Computed values

Calculations on WC-type CrC [P-6m2] with MACE-MPA-0 (machine-learned potential) yield a volume of 8.2 Å³/atom.

Calculations on In$_2$GaScAl$_2$N$_6$ [Cm, #8] with PBE yield a volume of 13.1 Å³/atom.

With PBE, we obtain for ScIn$_2$AlN$_4$ [P2/m, #10] a volume of 11.5 Å³/atom.

Calculations on GeSi$_2$C$_2$Sn [Imm2, #44] with r2SCAN yield a volume of 14.8 Å³/atom.

Calculations on gamma′-NbCo$_3$ with PBEsol yield a volume of 11.6 Å³/atom.

Calculations on ordered K$_{2.5}$Na$_{0.5}$Sb [P3m1, #156] with LDA yield a volume of 37.8 Å³/atom.

With revPBE, we obtain for Li$_3$Al$_2$GaO$_6$ [C2/m, #12] a volume of 8.8 Å³/atom.

With PBE, we obtain for bcc Fe [Im-3m] a volume of 11.5 Å³/atom. Experimentally, it has a volume of 11.78 Å³/atom (diffraction).

Calculations on Li$_8$S$_3$O [Pm$\bar{3}$m, #221] with PBEsol yield a volume of 13.2 Å³/atom.

Calculations on Cs$_3$TeH [Pm$\bar{3}$m, #221] with PBE+D3(BJ) yield a volume of 41.0 Å³/atom.

Calculations on Mo [Im-3m] with SevenNet-0 (machine-learned potential) yield a volume of 15.9 Å³/atom. Experiment gives Mo (Im-3m) a volume of 15.57 Å³/atom (diffraction).

Calculations on ordered GaAs$_{0.5}$Sb$_{0.5}$ [R3m, #160] with PET-MAD-S 1.6 (machine-learned potential) yield a volume of 25.8 Å³/atom.

With PBEsol, we obtain for IrCu$_2$Al$_3$ [Cmmm, #65] a volume of 13.1 Å³/atom.

With PBE, we obtain for YSc$_2$AlN$_4$ [P2/m, #10] a volume of 11.7 Å³/atom.

With SevenNet-0 (machine-learned potential), we obtain for TiNb$_2$Al$_9$ [C2/m, #12] a volume of 16.0 Å³/atom.

With PET-OMat-S (machine-learned potential), we obtain for WC-type ZrS a volume of 17.9 Å³/atom. When ZrS (P4/nmm) is measured, the volume is 19.88 Å³/atom (diffraction).